Computed values

MoSSe (Cm), 2D form, 3 monolayers by r²SCAN+D3(BJ) -> theoretical VBM–CBM gap 1.1 eV; vs lab value: MoSSe (P3m1): band gap 1.96 eV (film, 1 layer, 13 K, scanning tunnelling spectroscopy)
GeSb2SeTe3 (Cm), 2D form, 1 layer thick by r²SCAN+rVV10 (remark: doubtful: it includes the strain energy of another functional's geometry) -> E_f -0.1 eV atom⁻¹
NiRu3GeSi (Pmn21) by LDA -> density of states within about 0.4 eV of the Fermi energy 0.826 states/eV per atom
bridgmanite (MgSiO3) (Pnma), neutral Si vacancy, 40-atom cell, from the pure elements by MACE-MPA-0 (machine-learned potential) -> ΔEf 12.0 eV